DFT results

ordered Hf0.5Zr0.5O2 (P-4m2, No. 115), at 6 GPa by PET-OMat-S (machine-learned potential) (remark: without LO-TO splitting) → highest-frequency Γ mode without LO–TO splitting 658 cm-1
Ag2P2Y (I4/mmm, No. 139) by GGA-PBEsol (remark: without LO-TO splitting) → highest-frequency Γ mode without LO–TO splitting 322 cm-1
wurtzite AlP (P63mc), +1% uniaxial strain along [1-100] by GGA-PBEsol (remark: without LO-TO splitting) → highest-frequency Γ mode without LO–TO splitting 430 cm-1
Al2Zn (I4/mmm, No. 139), at 4 GPa by GGA-PBEsol (remark: without LO-TO splitting) → highest-frequency Γ mode without LO–TO splitting 300 cm-1
Cs2SnI6 (Fm-3m), +1% uniaxial strain along [111] by GGA-PBE (remark: without LO-TO splitting) → highest-frequency Γ mode without LO–TO splitting 150 cm-1
CrHfN2 (P-6m2, No. 187) by SevenNet-l3i5 (machine-learned potential) (remark: without LO-TO splitting) → highest-frequency Γ mode without LO–TO splitting 657 cm-1
ZrTiN2 (P-6m2), +0.75% biaxial strain in the (0001) plane by GGA-PBEsol (remark: without LO-TO splitting) → highest-frequency Γ mode without LO–TO splitting 676 cm-1
lanthanum yttrium sulfide (LaYS3) (P3m1, No. 156), +2.4% uniaxial strain along [0001] by GGA-PBE (remark: without LO-TO splitting) → highest-frequency Γ mode without LO–TO splitting 281 cm-1
zinc blende ZnO, +5.4% shear strain between [001] and [110] by MACE-MPA-0 (machine-learned potential) (remark: without LO-TO splitting) → highest-frequency Γ mode without LO–TO splitting 357 cm-1 [measured: ZnO (P63mc): highest zone-centre phonon 552 cm⁻¹ (the silent B1 mode, at 10 K, by inelastic neutron scattering, on a single crystal)]
Al3AsPSb (Imm2, No. 44) by rev-vdW-DF2 (remark: without LO-TO splitting) → highest-frequency Γ mode without LO–TO splitting 397 cm-1
Ca2HfO6Zr (P4/mmm, No. 123) by SevenNet-0 (machine-learned potential) (remark: without LO-TO splitting) → highest-frequency Γ mode without LO–TO splitting 816 cm-1
Al3As2P (P3m1, No. 156) by GGA-PBEsol (remark: without LO-TO splitting) → highest-frequency Γ mode without LO–TO splitting 426 cm-1
CuPt-ordered GaP0.5As0.5, +2.25% biaxial strain in the (0001) plane, other dimensions held by PET-MAD-S 1.6 (machine-learned potential) (remark: without LO-TO splitting) → highest-frequency Γ mode without LO–TO splitting 333 cm-1
BiO2ScTe (I4mm, No. 107) by GGA-PBE (remark: without LO-TO splitting) → highest-frequency Γ mode without LO–TO splitting 457 cm-1
ordered CdS0.5Se0.5 (R3m, No. 160) by MACE-MPA-0 (machine-learned potential) (remark: without LO-TO splitting) → highest-frequency Γ mode without LO–TO splitting 240 cm-1
Al2Ga2InN5 (R3m, No. 160) by PET-OMat-S (machine-learned potential) (remark: without LO-TO splitting) → highest-frequency Γ mode without LO–TO splitting 786 cm-1